With HSE06@PBE, we obtain for cubic GaP a calculated band gap of 2.30 eV. In experiments on it, the band gap is 2.26 eV (zinc blende, indirect).
With r²SCAN, we obtain for Ag1 Au1 In2 O4(112̄0) surface (#187) (6.6 Å thick) a calculated band gap of 0.16 eV.
Calculations on w-AlN with TPSS yield a calculated band gap of 4.20 eV. When it is measured, the band gap is 6.2 eV (2H, direct).
With vdW-DF-C09, we obtain for o-ZrRuP a calculated band gap of 0.00 eV. When it is measured, the band gap is 0 eV (a metal, no gap).
With PBE, we obtain for Ir1 O4 Rh1(010) surface (#65) (9.7 Å thick) a calculated band gap of 0.00 eV.
With LDA, we obtain for ordered Hg₀.₅Zn₀.₅Se₀.₅Te₀.₂₅S₀.₂₅(112̄0) surface (#160) (6.4 Å thick) a calculated band gap of 1.12 eV.
With PBE, we obtain for ferroelectric LiNbO₃ a calculated band gap of 3.52 eV. When LiNbO3 (R3c) is measured, the optical gap is 3.8 eV (optical absorption).
Calculations on rhombohedral Sb₂Se₃ with HSE06+D3(BJ) (remark: doubtful: the step to a band edge, which was taken from another method's bands, may not hold here) yield a calculated band gap of 0.00 eV. In experiments on Sb2Se3 (orthorhombic, Pnma), the band gap is 1.2 eV (0 K, approximate).